Computed values

crystal	space group	system	theory	remark	result	experiment
indium aluminum gallium nitride (In10AlGaN12)	I-42m	-	SCAN	-	volume 14.7 Å³/atom	-
niobium tungsten carbide (Nb3W3C5)	Cm	-	LAK	-	density of states within about 0.4 eV of the Fermi level 0.380 states/eV per atom	-
alpha-quartz germanium dioxide	-	(0001) surface, 9.4 Å thick film	DFT (LDA)	-	electron affinity 5.44 eV	-
SnGe2SSe2	P3m1	-	PET-OMAD-S (machine-learned potential)	-	formation energy -0.32 eV/atom	-
Al4TeSeS2	-	point defect V_Se⁰ in a sheet, 32-site supercell	DFT-r2SCAN	doubtful	ionization energy 5.50 eV	-
intermetallic Ru3Ni	P-6m2	ε_biaxial = +1%, strain plane (0001)	DFT-r2SCAN	-	density of states within about 0.4 eV of the Fermi level 1.042 states/eV per atom	-
hexagonal manganese antimonide	-	-	DFT-PBE	-	density of states within about 0.2 eV of the Fermi level 0.605 states/eV per atom; spin polarisation near the Fermi level -6.64 %; largest spin moment on one atom 3.222 μB	ordered moment = 3.3 μB (powder, for Mn, 293 K, form factor extrapolated to H = 0, neutron diffraction)
SrB6 (strontium hexaboride)	Pm-3m	-	AM05	-	calculated gap between filled and empty levels 0.000 eV	-
hafnium zirconium nitride (Hf5ZrN6)	P2/m	point defect As_N (site 2 of 4), 1-in-12 replacement	DFT-PBEsol	-	substitution energy 5.29 eV	-
Pt2Mo-type VNi2	Immm	(110) surface, 10.2 Å film	DFT (LDA)	-	work function 4.93 eV	-
AgInTe2 (silver indium telluride)	R3m	(11-20) surface, 8.8 Å thick film	revPBE	-	electron affinity 4.11 eV	-
intermetallic NbPt2Al3	Pmc21	-	DFT (LDA)	-	density of states within about 0.4 eV of the Fermi level 0.469 states/eV per atom	-
Ga2CO	R3m	-	SevenNet-l3i5 (machine-learned potential)	-	bulk modulus 131 GPa	-
indium gallium oxide (InGa3O6)	R3	point defect V_In⁰, 40-atom supercell, elemental reference states	SevenNet-l3i5 (machine-learned potential)	-	formation energy 7.90 eV	-
tin germanide (SnGe3)	P3m1	point defect Sb_Sn, 25% Sb doping	DFT-PBEsol	doubtful	density of states within about 0.4 eV of the Fermi level 0.231 states/eV per atom	-
WMoSe4	P-6m2	under +0.75% of biaxial strain in the (0001) plane	GFN1-xTB (tight binding)	-	calculated widest gap near the Fermi level 1.135 eV; calculated gap between filled and empty levels 1.135 eV	Mo0.5W0.5Se2 (monolayer, P63/mmc): optical gap = 1.63 eV (monolayer, 12 K, photoluminescence)
intermetallic NiCu2Al4	R3m	point defect Ni_Al⁰ (site 3 of 4), 28-site supercell	DFT-PBE	-	largest shift of a host atom 0.099 Å	-
intermetallic Hf4PtCd	C2/m	(100) surface, 16.9 Å thick film	DFT-PBEsol	-	surface energy 2.72 J/m2	-
rock-salt titanium nitride	Fm-3m	(110) surface, 8.9 Å thick film	DFT (LDA)	doubtful: it includes the strain energy of another functional's geometry	surface energy 3.18 J/m2	-
hafnium zirconium carbide (HfZrC2)	R-3m	-	PW91	doubtful: it includes the strain energy of another functional's geometry	formation energy -0.98 eV/atom	-
CuPt-ordered GaAlAs2	R3m	(11-20) surface, 10.2 Å thick film	WC	-	electron affinity 4.27 eV	-
nickel zinc indium antimonide (NiZnInSb)	P3m1	(11-20) surface, 4.2 Å thick film	DFT-PBE	-	surface energy 0.71 J/m2	-
palladium nickel germanide (PdNiGe2)	Pmn21	(100) surface, 3.5 Å thick film	PET-OMat-S (machine-learned potential)	-	surface energy 0.92 J/m2	-
hafnium zirconium carbide (Hf7ZrC8)	C2/m	point defect N_C (site 3 of 5), 6.25% N doping	DFT-PBE	-	lattice constant a 10.40 Å; lattice constant b 4.648 Å; lattice constant c 9.298 Å; mean distance from the doped site to its 6 nearest neighbours 2.332 Å; change in volume per atom -0.391 %	-